Calculated properties

Ag1 La2 Rh2 (space group #10), +2.4% biaxial strain parallel to (001), zero out-of-plane strain | PET-MAD-S 1.6 (machine-learned potential) (remark: without LO-TO splitting) | highest-frequency Γ mode without LO–TO splitting: 156 cm⁻¹
In1 Rh2 Ti1 (space group #225) | HSE06 hybrid DFT (remark: without LO-TO splitting) | highest-frequency Γ mode without LO–TO splitting: 211 cm⁻¹
Mn1 Ni2 Sc2 Sn1 (space group #164) | r2SCAN meta-GGA (remark: without LO-TO splitting) | highest-frequency Γ mode without LO–TO splitting: 270 cm⁻¹
Bi3 Ga1 Hf2 (space group #115) | r2SCAN meta-GGA (remark: without LO-TO splitting) | highest-frequency Γ mode without LO–TO splitting: 167 cm⁻¹
As3 In7 P4 (space group #160) | GGA-PBEsol (remark: without LO-TO splitting) | highest-frequency Γ mode without LO–TO splitting: 320 cm⁻¹
cristobalite-type GeO2 (space group #92), -1.5% biaxial strain parallel to (100) | GGA-PBEsol (remark: without LO-TO splitting) | highest-frequency Γ mode without LO–TO splitting: 909 cm⁻¹ [measured: unstrained GeO2 (rutile, P42/mnm): highest zone-centre phonon 870 cm⁻¹ (single crystal, B2g, Raman)]
Al2 As3 Ga2 Sb1 (space group #160) | r2SCAN meta-GGA (remark: without LO-TO splitting) | highest-frequency Γ mode without LO–TO splitting: 363 cm⁻¹
stannite CuZn2InS4, [110] axis strained by +2.4%, remaining dimensions unchanged | r2SCAN meta-GGA (remark: without LO-TO splitting) | highest-frequency Γ mode without LO–TO splitting: 326 cm⁻¹
Be1 Na1 P1 (space group #129) | HSE06 hybrid DFT (remark: without LO-TO splitting) | highest-frequency Γ mode without LO–TO splitting: 611 cm⁻¹
Al2 Mg1 Sr1 (space group #160) | SevenNet-l3i5 (machine-learned potential) (remark: without LO-TO splitting) | highest-frequency Γ mode without LO–TO splitting: 316 cm⁻¹
Ca2 Ga1 Ni1 Pt1 (space group #44), under 6 GPa pressure | r2SCAN meta-GGA (remark: without LO-TO splitting) | highest-frequency Γ mode without LO–TO splitting: 255 cm⁻¹
La1 O4 Sr1 (space group #8), +1.5% biaxial strain parallel to (100) | HSE06 hybrid DFT (remark: without LO-TO splitting) | highest-frequency Γ mode without LO–TO splitting: 1207 cm⁻¹
Al1 As4 In4 Sb1 (space group #160) | r2SCAN meta-GGA (remark: without LO-TO splitting) | highest-frequency Γ mode without LO–TO splitting: 356 cm⁻¹
Bi2 Cu2 O2 S1 Se1 (space group #99) | vdW-DF2 (remark: without LO-TO splitting) | highest-frequency Γ mode without LO–TO splitting: 385 cm⁻¹
Pb2TiSnO6 (space group P4mm) | MACE-MPA-0 (machine-learned potential) (remark: without LO-TO splitting) | highest-frequency Γ mode without LO–TO splitting: 738 cm⁻¹
TiPtGa (space group P63/mmc) | HSE06 hybrid DFT (remark: without LO-TO splitting) | highest-frequency Γ mode without LO–TO splitting: 285 cm⁻¹
WSTe (space group R3m), +1% biaxial strain in the (0001) plane | SevenNet-0+D3(BJ) (machine-learned potential) (remark: without LO-TO splitting) | highest-frequency Γ mode without LO–TO splitting: 342 cm⁻¹
Ba2LuBiO6 (space group R-3) | GGA-PBEsol (remark: without LO-TO splitting) | highest-frequency Γ mode without LO–TO splitting: 666 cm⁻¹
Pt3 Ru1 Sr8 (space group #221) | MACE-MPA-0 (machine-learned potential) (remark: without LO-TO splitting) | highest-frequency Γ mode without LO–TO splitting: 131 cm⁻¹
Al1 Pd2 V1 (space group #123) | HSE06 hybrid DFT (remark: without LO-TO splitting) | highest-frequency Γ mode without LO–TO splitting: 317 cm⁻¹
Ba1 Cd1 Se2 (space group #194) | HSE12+SOC (remark: without LO-TO splitting) | highest-frequency Γ mode without LO–TO splitting: 183 cm⁻¹
orthorhombic CuGeO3 (space group Pmma), +0.5% biaxial strain in the (001) plane | MACE-MPA-0+D3(BJ) (machine-learned potential) (remark: not the ground state; without LO-TO splitting) | highest-frequency Γ mode without LO–TO splitting: 708 cm⁻¹ [measured: unstrained CuGeO3 (orthorhombic, non-dimerized, Pmma): highest zone-centre phonon 890.9 cm⁻¹ (single crystal, inelastic neutron scattering)]
Fe2 La1 Si2 (space group #139) | r2SCAN meta-GGA (remark: doubtful; without LO-TO splitting) | highest-frequency Γ mode without LO–TO splitting: 428 cm⁻¹
C1 Ge3 (space group #160) | PET-OMAD-S (machine-learned potential) (remark: without LO-TO splitting) | highest-frequency Γ mode without LO–TO splitting: 612 cm⁻¹